Computed values

At the r²SCAN level, a tetragonal Sr₈Ca(110) slab [I4/mmm, no. 139] (17.6 Å thick film) shows a DOS within ~0.2 eV of E_F of 1.256 states/eV per atom.
At the HSE06 level, the (010) surface of Mg2Y3Au3Zn [Amm2] (13.0 Å film) shows a DOS within ~0.2 eV of E_F of 0.666 states/eV per atom.
According to vdW-DF3-opt1, tetragonal Ti₃MoRh₂ [P4/mmm, no. 123] has a DOS within ~0.2 eV of E_F of 0.711 states/eV per atom.
At the r²SCAN level, tetragonal Nb₈Co [I4/mmm, no. 139] shows a DOS within ~0.2 eV of E_F of 0.886 states/eV per atom, a shear modulus (VRH average) of 48.09 GPa, an isotropic Young's modulus in the Voigt–Reuss–Hill (VRH) scheme of 132.7 GPa, a C11 of 276.7 GPa, a C12 of 146.7 GPa and a C13 of 134.3 GPa.
According to r²SCAN, trigonal In₂GeSTe₂ [P3m1, no. 156] has a DOS within ~0.2 eV of E_F of 0.271 states/eV per atom, a shear modulus (VRH average) of 13.59 GPa, an isotropic Young's modulus in the Voigt–Reuss–Hill (VRH) scheme of 35.43 GPa, a C11 of 70.26 GPa, a C12 of 30.68 GPa and a C13 of 24.99 GPa.
According to r²SCAN, the (10-10) surface of Sr2PtIn6 [P-3m1] (22.8 Å film) has a DOS within ~0.2 eV of E_F of 0.499 states/eV per atom.
According to PBEsol+SOC, tetragonal CaCo₂B₂N [I4/mmm, no. 139] has a DOS within ~0.2 eV of E_F of 0.664 states/eV per atom, a maximum local spin moment of 0.235 μ_B and a largest orbital moment magnitude on any atom of 0.017 μ_B.
According to HSE06+D3(BJ), AgS2 [Fmmm] has a DOS within ~0.2 eV of E_F of 0.110 states/eV per atom.
According to HSE06, a monoclinic BiMnSe₃(010) slab [P2₁/m, no. 11] (12.7 Å thick film) has a DOS within ~0.2 eV of E_F of 0.209 states/eV per atom, a spin polarization near the Fermi level of 98.20 % and a maximum local spin moment of 3.874 μ_B.
According to optB88-vdW, a tetragonal MgPt₂Al(110) slab [P4/mmm, no. 123] (10.2 Å thick film) has a DOS within ~0.2 eV of E_F of 0.377 states/eV per atom.
At the r2SCAN+SOC level, tetragonal Ru₄PdSi₅ [P4/mmm, no. 123] shows a DOS within ~0.2 eV of E_F of 0.182 states/eV per atom.
According to r²SCAN, the (100) surface of Ca5LaN4 [C2/m] (7.6 Å film) has a DOS within ~0.2 eV of E_F of 0.476 states/eV per atom.
At the r2SCAN+SOC level, an orthorhombic IrRh₃(110) slab [Pmmm, no. 47] (8.8 Å thick film) (remark: doubtful) shows a DOS within ~0.2 eV of E_F of 1.355 states/eV per atom.
According to mBEEF, a sheet of Ti₂CF₂ MXene (layer count 3) has a DOS within ~0.2 eV of E_F of 0.357 states/eV per atom.
At the PBEsol level, hexagonal CaLaPd₄Ga₂ [P6̄m2, no. 187] shows a DOS within ~0.2 eV of E_F of 0.498 states/eV per atom, a shear modulus (VRH average) of 34.02 GPa, an isotropic Young's modulus in the Voigt–Reuss–Hill (VRH) scheme of 89.40 GPa, a C11 of 160.0 GPa, a C12 of 79.60 GPa and a C13 of 47.82 GPa.
At the HSE06 level, a L21 ZrCo₂Al(110) slab (10.6 Å thick film) (remark: doubtful) shows a DOS within ~0.2 eV of E_F of 0.293 states/eV per atom.
According to LDA+U, hexagonal ErCuAl [P6̄2m, no. 189] has a DOS within ~0.2 eV of E_F of 0.603 states/eV per atom, a spin polarization near the Fermi level of -3.25 % and a maximum local spin moment of 2.950 μ_B. Measurements on it find an ordered moment of 6.7 μB (for Er, neutron diffraction).
According to r²SCAN, the (010) surface of InBi [Pmmn] (16.9 Å film) has a DOS within ~0.2 eV of E_F of 0.438 states/eV per atom.
At the HSE06 level, a trigonal Au₇Ag₂(101̄0) slab [P3̄1m, no. 162] (8.6 Å thick film) (remark: doubtful) shows a DOS within ~0.2 eV of E_F of 0.167 states/eV per atom.
At the HSE06 level, a tetragonal IrNiSi(001) slab [P4/nmm, no. 129] (11.9 Å thick film) shows a DOS within ~0.2 eV of E_F of 0.412 states/eV per atom.
At the r²SCAN level, a trigonal Sc₃HfC₂S₂(112̄0) slab [P3m1, no. 156] (5.1 Å thick film) (remark: doubtful) shows a DOS within ~0.2 eV of E_F of 0.409 states/eV per atom.
At the WC level, a monoclinic CoNiInSb(100) slab [P2₁, no. 4] (19.4 Å thick film) shows a DOS within ~0.2 eV of E_F of 0.691 states/eV per atom.
According to PBEsol, a (100) film of PdCuGa (around 8 angstroms thick, outermost copper swapped out for lithium) (remark: doubtful) has a DOS within ~0.2 eV of E_F of 0.502 states/eV per atom.
According to BEEF-vdW, a (010) film of Y₂ScRh₃ (slab thickness ca. 14 Å, Miller indices {110} in the underlying cubic lattice, Ir substitution at the outermost Rh positions) has a DOS within ~0.2 eV of E_F of 0.557 states/eV per atom.